Computed values

At the MACE-MPA-0 (machine-learned potential) level, SnTa$_3$ in Pm-3n (at 6 GPa) shows a volume of 18.0 Å3/atom. In the lab, SnTa3 (Pm-3n) at ambient pressure shows a volume of 18.36 Å³/atom (diffraction).
At the r2SCAN meta-GGA level, Ti$_3$La$_4$O$_{12}$ in R-3 (-3% isotropic strain within the (11-20) plane) shows an average electron effective mass of 1.31 mₑ.
According to DFT (PBEsol), Mn3FeHg2Al2 in Fmmm has a total magnetic moment per atom of 1.33 Bohr magnetons per atom.
According to HSE06+D3(BJ), CH$_4$As$_2$O in P-42$_1$m (at 3 GPa) has a calculated E$_{gap}$ of 1.48 eV.